- Cu3AsSe2S2 (P-42m), (2,2) superlattice: MACE-MPA-0 (machine-learned potential) mean atomic volume 20 A^3/atom
- Pb5SnSe6 (P4/mmm): HSE mean atomic volume 29 A^3/atom
- Y2MoO2 (I4/mmm): GGA-PBEsol mean atomic volume 18 A^3/atom
- CoIn2 (P4/mmm): r²SCAN mean atomic volume 19 A^3/atom [measured: CoIn2 (Fddd): volume = 18.46 Å³/atom (diffraction)]
- TaSe2 (R-3m): rVV10 mean atomic volume 23 A^3/atom [measured: TaSe2 (P63/mmc): volume = 21.58 Å³/atom (diffraction)]
- ZrTe (P-6m2): r²SCAN-L mean atomic volume 24 A^3/atom [measured: volume = 23.68 Å³/atom (diffraction)]
- CsRbKCu3AsP (R3m), 2 + 2 superlattice: r²SCAN mean atomic volume 27 A^3/atom
- Mg3ZnSe2Te2 (Pmm2): PET-MAD-S 1.6 (machine-learned potential) mean atomic volume 29 A^3/atom